{"compound": "Li8Te3S", "space_group": "I4/mmm", "method": "r2SCAN meta-GGA", "volume [Å³/atom]": 21.1}
{"compound": "intermetallic BaCaU2Pt4", "space_group": "P2/c", "method": "r2SCAN meta-GGA", "volume [Å³/atom]": 24.7}
{"compound": "nickel copper germanide (Ni5CuGe3)", "space_group": "P6_3/mcm", "method": "r2SCAN meta-GGA", "volume [Å³/atom]": 11.7}
{"compound": "Li7CuCo8C32O32", "space_group": "P-43m", "method": "r2SCAN meta-GGA", "volume [Å³/atom]": 17.3}
{"compound": "Sr2Ni2ScO4Cl2F", "space_group": "Cmcm", "method": "r2SCAN+rVV10", "volume [Å³/atom]": 14.7}
{"compound": "Cs7In8Sb8As3Te", "space_group": "P21", "method": "r2SCAN+rVV10", "volume [Å³/atom]": 38.0}
{"compound": "SmOI", "space_group": "P4/nmm", "method": "r2SCAN meta-GGA", "volume [Å³/atom]": 25.8}
{"compound": "cesium iridium gallium silicide (CsIr4Ga2Si2)", "space_group": "I4/mmm", "method": "r2SCAN+rVV10", "volume [Å³/atom]": 19.1}
{"compound": "Ba2GeSi3", "space_group": "Pnma", "method": "r2SCAN meta-GGA", "volume [Å³/atom]": 29.7}
{"compound": "Cd2Sb3I", "space_group": "C2/c", "method": "r2SCAN+rVV10", "volume [Å³/atom]": 32.9}
{"compound": "strontium scandium sulfide (SrSc2S4)", "space_group": "Cmcm", "experiment": "SrSc2S4 (Pnma): volume = 21.44 Å³/atom (diffraction)", "method": "r2SCAN+rVV10", "volume [Å³/atom]": 21.5}
{"compound": "rubidium barium calcium hydride (RbBa2Ca2H9)", "space_group": "R-3m", "method": "r2SCAN+rVV10", "volume [Å³/atom]": 16.4}
{"compound": "aluminum germanide (Al8Ge)", "space_group": "I4/mmm", "method": "r2SCAN meta-GGA", "volume [Å³/atom]": 16.1}
{"compound": "intermetallic Pd7PtIn2Al2", "space_group": "Pm", "method": "r2SCAN+rVV10", "volume [Å³/atom]": 15.3}
{"compound": "gold oxide (AuO2)", "space_group": "Pnma", "method": "r2SCAN+rVV10", "volume [Å³/atom]": 12.1}
{"compound": "CuGaOS", "space_group": "P2_1/c", "method": "HSE06 hybrid DFT", "volume [Å³/atom]": 17.2}
{"compound": "CaFe2Sb2(PO4)6", "space_group": "R-3", "method": "r2SCAN+U", "volume [Å³/atom]": 12.7}
{"compound": "Zn4Ga7O4N7HF", "space_group": "Pm", "method": "HSE06+D3", "volume [Å³/atom]": 11.1}
{"compound": "Sr8Ca8Y7Ru8O45(BO3)", "space_group": "P1", "method": "r2SCAN meta-GGA", "volume [Å³/atom]": 13.3}
{"compound": "zirconium germanide (ZrGe)", "space_group": "Fm-3m", "method": "GGA-PBEsol", "volume [Å³/atom]": 19.8}
{"compound": "zinc-blende ZnPo", "experiment": "volume = 31.39 Å³/atom (diffraction)", "method": "r2SCAN+rVV10", "volume [Å³/atom]": 31.1}
{"compound": "intermetallic Hf6Pd16Al7", "space_group": "Fm-3m", "method": "r2SCAN meta-GGA", "volume [Å³/atom]": 15.9}
{"compound": "intermetallic LiMg2Pt", "space_group": "Fm-3m", "method": "r2SCAN meta-GGA", "volume [Å³/atom]": 16.2}
{"compound": "Sr3GeO", "space_group": "P63/mmc", "experiment": "Sr3GeO (Pnma): volume = 25.73 Å³/atom (diffraction)", "method": "HSE06 hybrid DFT", "volume [Å³/atom]": 26.1}
{"compound": "Ti13Se8S18", "space_group": "P-3m1", "method": "r2SCAN+rVV10", "volume [Å³/atom]": 20.1}
{"compound": "nickel thorium nitride (NiTh2N3)", "space_group": "Immm", "method": "r2SCAN meta-GGA", "volume [Å³/atom]": 14.2}
{"compound": "Zr32N43", "space_group": "C2/m", "method": "r2SCAN meta-GGA", "volume [Å³/atom]": 13.6}
{"compound": "nickel zirconium oxide (Ni2Zr7O16)", "space_group": "I4_1/amd", "method": "r2SCAN+U", "volume [Å³/atom]": 10.8}
{"compound": "barium scandium iridium oxide (Ba2ScIr2O2)", "space_group": "I4/mmm", "method": "r2SCAN meta-GGA", "volume [Å³/atom]": 19.6}
{"compound": "Tl3BaCdTa3O14", "space_group": "R-3m", "method": "r2SCAN+rVV10", "volume [Å³/atom]": 13.4}
{"compound": "AlB2-type MgB2", "space_group": "P6/mmm", "experiment": "volume = 9.68 Å³/atom (diffraction)", "method": "r2SCAN meta-GGA", "volume [Å³/atom]": 9.6}
{"compound": "Ga2SiS2", "space_group": "R3m", "method": "r2SCAN+D4", "volume [Å³/atom]": 21.4}